Simulation summary

Crystal, Symmetry, Case, expt., Functional, Remark, Result
LaAu2Li2, I4/mmm, -, -, PBEsol, -, formation enthalpy -0.59 eV atom⁻¹
dihafnium silicide, Pnma, -, Hf2Si (I4/mcm): formation enthalpy = -190 kJ/mol (298 K), SevenNet-0 (machine-learned potential), -, formation enthalpy -0.67 eV atom⁻¹
As2 Cr3 O8, P-1, in the Cu3As2O8 lattice, -, r2SCAN, doubtful: two programs disagree under PBEsol, largest single-site spin moment (m_max) 3.224 μ_B
ditungsten boride, I4/mcm, -, volume = 12.26 Å³/atom (diffraction), r²SCAN+SOC, -, cell volume per atom 12.3 Å3/atom